Task: estimate the MACE-MPA-0 (machine-learned potential) result for Ni3Ag3Sn2 (space group R-3m).
Answer: bulk modulus 73 GPa

Q: What does rVV10 give for tetragonal perovskite O3SnTi?
A: The bulk modulus is 72 GPa.
Experiment gives O3SnTi (R-3) a bulk modulus of 23 GPa (synchrotron powder diffraction in a diamond anvil cell to 19 GPa).

Q: What does PET-OMat-S (machine-learned potential) give for Be4BiP6SbSn4 (space group P1)?
A: The bulk modulus is 61 GPa.

Task: estimate the SevenNet-l3i5 (machine-learned potential) result for Ir4N3P5 (space group P1).
Answer: bulk modulus 148 GPa

Task: estimate the MACE-MPA-0 (machine-learned potential) result for O3PbSi (space group Pm-3m).
Answer: bulk modulus 148 GPa
In experiments on O3PbSi (P2/c), the bulk modulus is 52 GPa (synchrotron X-ray diffraction in a diamond anvil cell with helium).

Task: estimate the PBEsol result for AgBaGa3Hg (space group P63/mmc).
Answer: bulk modulus 58 GPa

Q: What does GFN1-xTB (tight binding) give for Ge7C (space group P-43m)?
A: The bulk modulus is 84 GPa.

Q: What does PBEsol give for Mo2N6V3Zr (space group P3m1)?
A: The bulk modulus is 333 GPa.

Task: estimate the PBEsol result for Ca4N2Pd (space group Cmcm).
Answer: bulk modulus 67 GPa

Q: What does PBEsol give for Lu5Sc3C6 (space group P1)?
A: The bulk modulus is 109 GPa.

Q: What does PBEsol give for KRhS2 (space group C2/m)?
A: The bulk modulus is 72 GPa.

Task: estimate the MACE-MPA-0 (machine-learned potential) result for Co2HfLi3Ti2 (space group Ama2).
Answer: bulk modulus 67 GPa

Task: estimate the PET-OMat-S (machine-learned potential) result for Cu6GeZn5 (space group P2/m).
Answer: bulk modulus 105 GPa

Q: What does MACE-MPA-0 (machine-learned potential) give for Hf5Se7Te (space group Cm)?
A: The bulk modulus is 54 GPa.

Q: What does HSE06 give for AsBa2CuO (space group P21/m)?
A: The bulk modulus is 52 GPa.

Task: estimate the PET-OMat-S+D3(BJ) (machine-learned potential) result for Rb5CuSb2 (space group R-3m).
Answer: bulk modulus 15 GPa